At the rigid-ion Morse (force field) level, tetragonal germania (-1.5% [001] uniaxial strain) shows a V/N of 9 Å^3/atom. As measured, unstrained GeO2 (P42/mnm) has a volume of 9.22 Å³/atom (diffraction).

At the SevenNet-l3i5 (machine-learned potential) level, BaMnSb2 in I4/mmm (+1% uniaxial strain along [110]) shows a V/N of 31 Å^3/atom. Measurements on unstrained BaMnSb2 (I4/mmm) find a volume of 31.22 Å³/atom (diffraction).

According to PET-OMat-S+D3(BJ) (machine-learned potential), tetragonal Ba<sub>2</sub>ZrTiO<sub>6</sub> in P4/mmm, No. 123 has a V/N of 14 Å^3/atom.

According to PET-MAD-S 1.6 (machine-learned potential), orthorhombic InI (indium(I) iodide) in Cmcm, No. 63 has a V/N of 37 Å^3/atom. In experiments on it, the volume is 37.35 Å³/atom (diffraction).

At the PBEsol level, hexagonal ZrSiO<sub>4</sub> (zirconium orthosilicate) in P-6m2, No. 187 shows an ε(0) of 4. As measured, ZrSiO4 (phase not stated) has a static permittivity of 12.6.

According to PBEsol, FeVAs2 in P-3m1 has a magnetic moment per atom of 0.3 μB/atom.

According to PBEsol, Nd2NiO4 in I4/mmm (+2% biaxial strain in the (110) plane) has a cell parameter a of 3.846 angstrom, a c-axis length of 12.10 angstrom, a theoretical density of 7.633 g/cc, an average nearest-neighbor distance of 2.137 angstrom, a minimum first-shell coordination distance d<sub>min</sub> of Ni of 1.923 angstrom and a largest Ni–ligand distance in the first coordination shell of 1.923 angstrom. When unstrained Nd2NiO4 (K2MgF4 type, I4/mmm) is measured, a = 3.81, c = 12.31 Å.

According to r2SCAN, FePd in Pm-3m (at 1.5 GPa) (remark: not the ground state) has a magnetic moment per atom of 1.8 μB/atom. Experimentally, FePd (disordered fcc, Fm-3m) at ambient pressure has a saturation moment per atom of 1.5 μB (298 K, atomically disordered).

According to r2SCAN, monoclinic CoPdTe<sub>4</sub> in P2/m, No. 10 has a mean density of states in a window of roughly ±0.2 eV centred on E<sub>F</sub> of 0.339 states/eV per atom.

At the PET-OMat-S (machine-learned potential) level, Ca3AsSb in Pm-3m (-2.4% uniaxial strain along [110]) shows a softest optical mode frequency at q = 0 (negative if unstable) of -61.12 cm⁻¹.

According to PBEsol, monoclinic K<sub>2</sub>LaAlTe<sub>4</sub> in C2/m, No. 12 (remark: doubtful) has a conduction-band effective mass of 0.44 m_e.

At the PBE+D3(BJ) level, trigonal In<sub>2</sub>PI in P3m1, No. 156 shows a V/N of 29 Å^3/atom.

According to r2SCAN, monoclinic CaNiSi<sub>2</sub>O<sub>6</sub> in C2/c, No. 15 has a magnetic moment per atom of 0.2 μB/atom.

At the PBE+D3(BJ) level, monoclinic SnPtTe<sub>4</sub> in P2/m, No. 10 (+2% [010] uniaxial strain, lateral dimensions fixed) shows a mean density of states in a window of roughly ±0.2 eV centred on E<sub>F</sub> of 0.373 states/eV per atom, an E<sub>strain</sub> of 3.982 meV/atom and a uniaxial stress σ (positive in tension) of 2.324 GPa.

At the WC level, tetragonal Fe<sub>13</sub>Ni<sub>3</sub> in P4/mmm, No. 123 shows a mean density of states in a window of roughly ±0.4 eV centred on E<sub>F</sub> of 1.034 states/eV per atom, a spin polarization near the Fermi level of -31.77 % and a maximum site-projected spin moment of 2.624 μB.

According to PBEsol, orthorhombic BiOBr (bismuth oxide bromide) in Pnma, No. 62 (+2.25% isotropic strain within the (001) plane) has an ε(0) of 29.

According to MACE-MPA-0 (machine-learned potential), Li4CoZnIn2 in R3m has a V/N of 16 Å^3/atom.

At the HSE06 level, Cu2BiSbO4 in P21/m shows a calculated energy band gap of 1.3 eV.

According to LAK, tetragonal ZrPb<sub>4</sub>Ge<sub>5</sub> in I-4, No. 82 (remark: doubtful: the gap is so narrow that the bands may be inverted) has a conduction-band effective mass of 0.31 m_e.

At the rSCAN level, MnFe3 in P2/m shows a mean density of states in a window of roughly ±0.2 eV centred on E<sub>F</sub> of 0.759 states/eV per atom, an average electron speed at the Fermi level of 3.173 10⁵ m/s, a spin polarization near the Fermi level of -64.28 % and a maximum site-projected spin moment of 3.478 μB.

At the PBE+D3(BJ) level, monoclinic AgCuF<sub>4</sub> in P2<sub>1</sub>/c, No. 14 (+1.2% shear, axes [001] and [010]) (remark: doubtful) shows a largest F–ligand distance in the first coordination shell of 1.868 angstrom.

According to PBE+D3(BJ), SnPtS4 in P2/m (-1% biaxial strain in the (100) plane) has a largest Pt–ligand distance in the first coordination shell of 2.402 angstrom and a relative change in the (100) interplanar spacing of 1.514 %.

At the PBE+U level, monoclinic Li<sub>2</sub>Mn<sub>3</sub>NbO<sub>8</sub> in C2/m, No. 12 shows a maximum site-projected spin moment of 3.787 μB.

At the PBEsol level, omega-tantalum metal (remark: without LO-TO splitting) shows a highest Γ-point phonon frequency of 153 cm⁻¹.

According to LDA, wurtzite boron nitride (-3% [0001] uniaxial strain) has a hole conductivity effective mass (directional harmonic mean) of 0.777 m_e, an E<sub>strain</sub> of 18.67 meV/atom and a uniaxial stress σ (positive in tension) of -35.65 GPa.

According to PBE, a sheet of WS2 has a VBM depth below vacuum of 5.7 eV.

According to PBE+D3(BJ), trigonal MoSeTe in P-3m1, No. 164 has a formation energy per atom of -0.4 eV atom⁻¹.

At the GLLB-SC level, rhombohedral PbNb<sub>2</sub>O<sub>6</sub> (lead metaniobate) in R3, No. 146 ((0001) biaxial strain, ε<sub>∥</sub> = +1.5%, ε<sub>⊥</sub> = 0) shows a hole conductivity effective mass (directional harmonic mean) of 2.850 m_e.

According to PBE+D3(BJ), trigonal Ga<sub>4</sub>TeSe<sub>3</sub> in P3m1, No. 156 (-1.5% [1-100] uniaxial strain) has a calculated energy band gap of 0.5 eV.

According to GW (G₀W₀@PBE), monoclinic YInSi<sub>2</sub>O<sub>7</sub> in C2, No. 5 has a calculated energy band gap of 5.9 eV.

According to PBEsol, orthorhombic GeSiO<sub>4</sub> in Cmmm, No. 65 (+1.5% isotropic strain within the (001) plane) has an E<sub>strain</sub> of 4.666 meV/atom and a ⟨σ<sub>∥</sub>⟩ (tension positive) of 6.050 GPa.

According to PBEsol, orthorhombic HfTa<sub>3</sub>CN<sub>3</sub> in Amm2, No. 38 has a V/N of 11 Å^3/atom.